germanium telluride (space group P63/mmc) / MACE-MPA-0 (machine-learned potential) (remark: doubtful: it includes the strain energy of another functional's geometry) / energy of formation: -0.07 eV per atom [observed: GeTe (R3m): formation enthalpy = -49.6 kJ/mol (at 298 K)]
ScNbSi2 (space group Pmc21), -1.5% biaxial strain in the (001) plane / DFT (LDA) / density of states within about 0.2 eV of the Fermi level: 0.270 states/eV per atom
Fe2PtPd9 (space group P4/mmm) / DFT (r2SCAN) / net moment: 0.85 μB per atom
YAlO3 (space group Imma) / PBEsol+D3(BJ)-ATM / mean electron mass: 0.77 electron masses
lutetium niobate (space group Cmmm), on the lattice of LaNbO4 / DFT-PBEsol / theoretical band gap: 2.09 eV
In5AlP6 (space group Pm) / PET-OMat-S (machine-learned potential) / energy of formation: -0.29 eV per atom
Cu2H2OS (space group Pm), +1.6% biaxial strain in the (001) plane, other dimensions held / MACE-MPA-0 (machine-learned potential) / lowest optical phonon at the zone centre (negative if imaginary): 74.78 cm⁻¹
Mg4Se3Te (space group P3m1) / DFT (r2SCAN) / mean electron mass: 0.22 electron masses
PbSiPAs (space group R3m), at 2 GPa / DFT (LDA) / mean Fermi velocity: 10.77 10⁵ m/s
InTaCl8 (space group P2) / PBEsol0 / theoretical smallest direct gap: 4.578 eV
VWGe2Si2 (space group P4/mmm), -2% biaxial strain in the (001) plane / optB86b-vdW / density of states within about 0.2 eV of the Fermi level: 0.346 states/eV per atom / energy relative to the unstrained cell: 14.27 meV/atom / mean in-plane stress, positive in tension: -8.218 GPa
RhCo3 (space group P-6m2) / DFT-PBE / volume: 11.9 Å³ per atom
MnCoSe (space group F-43m), on the lattice of MnCoTe / SevenNet-l3i5 (machine-learned potential) / lowest optical phonon at the zone centre (negative if imaginary): 105.2 cm⁻¹
GaS (space group R3m), +1.2% uniaxial strain along [0001] / PBE+D3(BJ) / lattice constant a: 3.585 Å / lattice constant c: 23.30 Å / density: 3.910 g/cm³ / mean distance to the nearest neighbour: 2.341 Å / shortest distance from S to its first shell of neighbours: 2.341 Å / longest distance from S to its first shell of neighbours: 2.341 Å [observed: unstrained GaS (3-layer polytype, R3m): a = 3.601, c = 23.38 Å (powder, X-ray diffraction); unstrained GaS (P63/mmc): density = 3.86 g/cm³ (298 K)]
tin carbide (space group P63/mmc), on the lattice of TiC / SCAN / density of states within about 0.2 eV of the Fermi level: 0.116 states/eV per atom
cubic barium titanate, +3% biaxial strain in the (001) plane / DFT-PBEsol / hole mass (harmonic mean over directions): 1.165 m_e
TaZrSe4 (space group P2/m), on the lattice of TaPtSe4 / AM05 / density of states within about 0.2 eV of the Fermi level: 0.400 states/eV per atom
silica (space group P6422), -2.4% biaxial strain in the (0001) plane / DFT-PBEsol (remark: doubtful) / hole mass (harmonic mean over directions): 2.192 m_e
Cd2BiCl (space group R-3m) / PET-OMat-S (machine-learned potential) / energy of formation: -0.28 eV per atom
MnFe3 (space group P2/m) / DFT-PBEsol / energy of formation: 0.05 eV per atom
Mo2V2S7Te (space group P3m1), +2% biaxial strain in the (0001) plane / PBE+D3(BJ) / theoretical band gap: 0.00 eV
lithium indium telluride (space group P3m1) / MACE-MPA-0 (machine-learned potential) / shear modulus (Hill average): 9.61 GPa / Young's modulus (Hill average): 25.00 GPa / elastic constant C11: 39.04 GPa / elastic constant C12: 20.12 GPa / elastic constant C13: 9.86 GPa / elastic constant C33: 32.87 GPa
Ca2In2O5 (space group Pmm2) / SevenNet-l3i5 (machine-learned potential) / lowest optical phonon at the zone centre (negative if imaginary): 78.87 cm⁻¹
AlInN2 (space group Cm), -0.75% biaxial strain in the (001) plane / DFT (r2SCAN) (remark: without LO-TO splitting) / top optical phonon: 719 cm⁻¹
ZrSnSe3Te, atomically thin sheet, -1.5% biaxial strain in its plane / PET-OMAD-S (machine-learned potential) / energy relative to the unstrained cell: 4.032 meV/atom / mean in-plane stress, positive in tension: -1.039 N/m
Cd3F2Br4 (space group I4/mmm) / DFT-PBE / energy of formation: -1.24 eV per atom
CrN (space group P63/mmc), on the lattice of MoN / DFT-PBE / mean distance to the nearest neighbour: 2.179 Å / mean distance from the Cr site to its 6 nearest neighbours: 2.179 Å
graphite (C) (space group P63/mmc), -0.5% biaxial strain in the (0001) plane / GFN1-xTB (tight binding) (remark: without LO-TO splitting) / top optical phonon: 1537 cm⁻¹ [observed: unstrained C (graphite, P63/mmc): highest zone-centre phonon = 1588 cm⁻¹ (E2u intralayer mode, IR active, infrared reflectance)]
Ge3Si3N8 (space group R3), -3.6% biaxial strain in the (0001) plane, other dimensions held / DFT-PBEsol / mean in-plane stress, positive in tension: -22.68 GPa
BiVSe4 (space group P21/m), started as P21 / PET-OMat-S (machine-learned potential) / energy of formation: -0.38 eV per atom
MnMgC2O6 (space group R-3) / DFT-PBE / largest spin moment on one atom: 4.526 μB
B2 titanium aluminide (space group Pm-3m) / DFT (LDA) / density of states within about 0.2 eV of the Fermi level: 1.148 states/eV per atom / mean Fermi velocity: 2.648 10⁵ m/s / energy relative to the P-6m2 structure: -17.93 meV/atom